First-principles data

r²SCAN run on Mn2AlB2 MAB phase in Cmmm finished: density of electronic states g(E) within roughly 0.4 eV on either side of the Fermi level = 0.398 states/eV per atom, degree of spin polarisation around EF = 38.09 %, highest spin moment of any atom = 0.519 μB; vs experiment: ordered moment = 0.71 μB (for Mn, 1.6 K, neutron powder diffraction)
r²SCAN run on Ti₂FePd₉ in P4/mmm, Nb incorporated on the Ti sublattice, 1 in 8 finished: unit-cell parameter a = 3.886 angstrom, lattice parameter c = 11.68 angstrom, average of the 12 shortest interatomic distances from the doping site = 2.752 angstrom, relative change in volume per atom = 0.317 %